Simulation summary

Q: What does B3LYP give for CsAlSe₃ (#9) (remark: without LO-TO splitting)?
A: The highest phonon wavenumber at q = 0 (without LO–TO splitting) is 391 1/cm.

Q: What does BEEF-vdW give for Hf2NbC3 (C2/m)?
A: The mean atomic volume is 12 Å³/atom.

Q: What does DFT-LDA give for Mo₇Ir (#200)?
A: The mean atomic volume is 15 Å³/atom.

Q: What does HSE06 hybrid DFT give for Cs₃RbAg₂P₂ (#6) (remark: without LO-TO splitting)?
A: The highest phonon wavenumber at q = 0 (without LO–TO splitting) is 278 1/cm.

Task: estimate the HSE12s result for A15-type V₃Ge (-1.5% uniaxial deformation along [001]).
Answer: mean atomic volume 13 Å³/atom
In the lab, unstrained V3Ge (Pm-3n) shows a volume of 13.65 Å³/atom (diffraction).

Task: estimate the DFT (PBEsol) result for Li₂BF₅ (#141).
Answer: mean atomic volume 10 Å³/atom

Q: What does evGW0@r2SCAN give for SiO₂ (#5) (-2.4% equibiaxial strain in (010), other strain components zero)?
A: The calculated direct gap E_g,dir is 9.311 eV.
When unstrained SiO2 (P42/mnm) is measured, the optical gap is 8.75 eV (single crystal, 290 K, optical absorption threshold).

Task: estimate the DFT (PBEsol) result for BaSbSi (#187).
Answer: bulk modulus 40 GPa

Task: estimate the HSE06 hybrid DFT result for Mn2RuC6As6 (P-31m).
Answer: stiffness matrix element C44 5.43 GPa, maximum spin magnetic moment on a single atom 4.548 Bohr magnetons, isotropic Poisson ratio (VRH) 0.376, longitudinal sound velocity v_l (polycrystalline) 2.836 km s⁻¹, shear sound speed (polycrystalline) 1.265 km s⁻¹ and θ_D from the mean sound velocity 150.1 K

Task: estimate the DFT (PBEsol) result for Ba2Au (P-3m1) (+3% shear strain between [11-20] and [0001]) (remark: without LO-TO splitting).
Answer: highest phonon wavenumber at q = 0 (without LO–TO splitting) 90 1/cm

Task: estimate the PBEsol+DMFT result for Sc₃Ni₂Zn (#123).
Answer: largest persistent d-electron local moment in the paramagnet 0.052 Bohr magnetons, maximum equal-time d-shell moment 1.014 Bohr magnetons and quasiparticle mass enhancement 1.103

Task: estimate the HSE06 hybrid DFT result for V₃MoSe₂Te₆ (#156) (remark: doubtful: it includes the strain energy of another functional's geometry).
Answer: E_form -0.5 eV atom⁻¹